{"compound": "rock-salt TiN", "space_group": "Fm-3m", "system": "(110) surface, 4.5 Å film", "method": "DFT (PBEsol)", "work function [eV]": 3.30, "expt.": "TiN (Fm-3m): work function 4.5 eV"}
{"compound": "monoclinic Li2Ga2Se3S", "space_group": "Cm, No. 8", "method": "PET-OMAD-S (machine-learned potential)", "transverse speed of sound in a polycrystal [km/s]": 1.982, "elastic Debye temperature [K]": 235.6}
{"compound": "orthorhombic tin oxide SnO2(010) slab", "space_group": "Pbca, No. 61", "system": "4.8 Å thick", "method": "HSE03", "ionization potential [eV]": 9.26, "expt.": "SnO2 (P42/mnm): ionisation energy 8.6 eV"}
{"compound": "orthorhombic hafnium titanium zirconium oxide HfTiZr2O8", "space_group": "C222, No. 21", "system": "neutral Ti self-interstitial, 36-atom cell, μ_i = μ_i(pure element)", "method": "DFT (PBEsol)", "formation energy [eV]": 0.98}
{"compound": "InAlAsP", "space_group": "P3m1", "system": "(11-20) surface, 4.1 Å film", "method": "DFT (r2SCAN)", "surface energy [J/m2]": 0.60}
{"compound": "BN", "system": "atomically thin sheet", "method": "DFT (PBEsol)", "ionization potential [eV]": 5.90}
{"compound": "MgZnO2", "space_group": "P3m1", "system": "Ga substituting for Zn (site 3 of 3), 16.7% Ga", "method": "PW91", "theoretical gap between filled and empty levels [eV]": 0.000}
{"compound": "orthorhombic zirconium sulfide ZrS2", "space_group": "Pca2_1, No. 29", "method": "DFT (PBEsol)", "hole mass (harmonic mean over directions) [m_e]": 0.364}
{"compound": "trigonal gallium aluminum phosphide Ga2AlP3", "space_group": "P3m1, No. 156", "method": "hybrid DFT (HSE06)", "theoretical widest gap near the Fermi level [eV]": 2.334, "theoretical gap between filled and empty levels [eV]": 2.334}
{"compound": "rhombohedral Al2CS(11-20) slab", "space_group": "R3m, No. 160", "system": "5.2 Å thick", "method": "PBEsol+D3(BJ)", "ionization potential [eV]": 4.46}
{"compound": "WMoAl10", "space_group": "P312", "method": "DFT (r2SCAN)", "density of states within about 0.4 eV of the Fermi level [states/eV per atom]": 0.183}
{"compound": "monoclinic Pt4SSe7", "space_group": "Pm, No. 6", "system": "atomically thin sheet, 2-layer slab", "method": "vdW-DF-cx", "theoretical smallest direct gap [eV]": 0.390}
{"compound": "trigonal AlBNP(11-20) slab", "space_group": "P3m1, No. 156", "system": "6.3 Å thick", "method": "HSE06@PBE", "theoretical smallest direct gap [eV]": 2.755}
{"compound": "rock-salt HfC(001) slab", "space_group": "Fm-3m, No. 225", "system": "9.2 Å thick", "method": "DFT-LDA", "work function [eV]": 4.24, "expt.": "HfC (Fm-3m): work function 3.4 eV"}
{"compound": "β-Ga2O3", "space_group": "C2/m", "system": "(110) surface, 12.0 Å film", "method": "PBE0@PBE", "remark": "doubtful: the cells may differ in a second way, such as a distortion that only some of them made, so their differences needn't come from the stated change", "ionization potential [eV]": 8.59}
{"compound": "rhombohedral cadmium zinc sulfide CdZnS2", "space_group": "R3m, No. 160", "system": "Ga replacing Zn, on 1 of 7 sublattice sites", "method": "revPBE", "theoretical widest gap near the Fermi level [eV]": 1.440, "theoretical gap between filled and empty levels [eV]": 0.000}
{"compound": "Ca2ZrHfO6", "space_group": "Fm-3m", "method": "DFT (PBEsol)", "density [g/cm³]": 5.445, "mean distance to the nearest neighbour [Å]": 2.204, "lattice constant a [Å]": 8.163, "mean distance from Ca to its 12 nearest neighbours [Å]": 2.886}
{"compound": "rhombohedral SbBN2(11-20) slab", "space_group": "R3m, No. 160", "system": "8.6 Å thick", "method": "DFT (PBEsol)", "remark": "doubtful: the cells may differ in a second way, such as a distortion that only some of them made, so their differences needn't come from the stated change", "mean distance to the nearest neighbour [Å]": 1.678, "distance between the film's outermost nuclei [Å]": 8.746, "shortest distance between two atoms [Å]": 1.419}
{"compound": "MoWS4", "space_group": "C2/m", "system": "sheet, 1 layer", "method": "DFT-LDA", "electron affinity [eV]": 4.25}
{"compound": "monoclinic Bi2Sb2STeSe4", "space_group": "Pm, No. 6", "system": "atomically thin sheet, 2-layer slab", "method": "r2SCAN+rVV10", "theoretical smallest direct gap [eV]": 0.543}
{"compound": "1T-TaS2", "space_group": "P-3m1, No. 164", "system": "atomically thin sheet, 1-layer slab", "method": "rev-vdW-DF2", "work function [eV]": 5.21, "expt.": "TaS2 (P-3m1): work function 5.2 eV"}
{"compound": "CoAg", "space_group": "R-3m", "method": "PET-OMat-S (machine-learned potential)", "formation energy [eV/atom]": 0.43}
{"compound": "orthorhombic SnGeSiC", "space_group": "Pmn2_1, No. 31", "method": "LAK", "remark": "doubtful: it includes the strain energy of another functional's geometry", "energy of mixing from Ge2SiC and Sn2SiC in the Pmn21 structure [meV/atom]": -32.80}
{"compound": "orthorhombic Al4P3As", "space_group": "Amm2, No. 38", "method": "TPSS", "remark": "doubtful: it includes the strain energy of another functional's geometry", "formation energy [eV/atom]": -0.60}